Calculated properties

At the optB88-vdW level, a neutral Sn vacancy (site 3 of 3) in Sn4S3SeTe4 (Cm) (48-atom cell, from the pure elements) (remark: doubtful: it includes the strain energy of another functional's geometry) shows a ΔE_f of 0.98 eV.
At the DFT-PBEsol level, the (100) surface of Ag2Sn (I4/mmm) (9.1 Å film) shows a work function of 4.18 eV.
At the HSE06+D3(BJ) level, a sheet of NbNi2Te2Se (P21/m) (2 layers) shows a calculated band-gap energy of 0.00 eV.
According to DFT-r2SCAN, IrMn2Hf3 (P4/mmm, #123) has a density of states within about 0.4 eV of the Fermi energy of 0.645 states/eV per atom, a spin polarization near the Fermi level of -59.03 % and a largest single-site spin moment (m_max) of 0.663 Bohr magnetons.
According to v2-sregTM, Ti at the vanadium position in scheelite-type yttrium vanadate (on 1 of 4 sublattice sites) has a total spin moment m_s of the cell of 1 Bohr magnetons and a largest single-site spin moment (m_max) of 0.159 Bohr magnetons.
According to DFT-r2SCAN, wurtzite magnesium monosulfide has an atomic volume of 22.6 Å³/atom. In experiments on MgS (Fm-3m), the volume is 17.61 Å³/atom (diffraction).
According to DFT-PBEsol, a neutral Ag-on-Sn antisite (site 1 of 2) in Ag12GaSn3 (P4/mmm) (32-atom cell, from the pure elements) (remark: doubtful) has a ΔE_f of 0.18 eV.
At the DFT-HSE06 level, zirconium(III) nitride (ZrN) (P-62m, #189) shows a density of states within about 0.4 eV of the Fermi energy of 0.450 states/eV per atom.
According to r²SCAN+SOC, Pb at the Sn position in SnAg7 (Fm-3m, #225) (on 1 of 4 sublattice sites) has a substitutional energy of 0.45 eV.
According to PET-OMAD-S (machine-learned potential), Y3Zn2Ga (P4/mmm) has a bulk elastic modulus of 62 GPa.
At the SCAN+rVV10 level, CoFe3Mn (Imm2, #44) shows a density of states within about 0.2 eV of the Fermi energy of 1.019 states/eV per atom, a spin polarization near the Fermi level of -26.96 % and a largest single-site spin moment (m_max) of 2.880 Bohr magnetons.
At the mBEEF level, a GaHf2N(11-20) slab (R-3m, #166) (9.5 Å thin film) (remark: doubtful: it includes the strain energy of another functional's geometry) shows a specific surface energy of 1.86 J m-2.
According to PET-OMAD-S (machine-learned potential), Ba2Sr4N3H3 (C2/m) has a G_Hill of 18.85 GPa, a Hill-averaged Young's modulus of 47.06 GPa, a highest Γ-point phonon frequency of the simulation cell of 751.1 1/cm, an excess enthalpy over a mechanical mixture of P-3m1 Ba2NH and P-3m1 Sr2NH of 3.785 meV atom⁻¹, a ν_VRH of 0.248 and an aggregate compressional wave velocity V_P of 3.494 km/s.
At the HSEsol level, Nb2TaGe2 (P4/mbm, #127) shows a calculated band-gap energy of 0.00 eV.
At the DFT-r2SCAN level, an AlSr(10-10) slab (P63/mmc, #194) (7.7 Å thin film) shows a specific surface energy of 0.84 J m-2.
At the r²SCAN+D3(BJ)-ATM level, a neutral Sn monovacancy in a sheet of PtSnS2Se2 (36-atom cell, chemical potentials of the pure elements) (remark: doubtful: it includes the strain energy of another functional's geometry) shows a ΔE_f of 3.61 eV.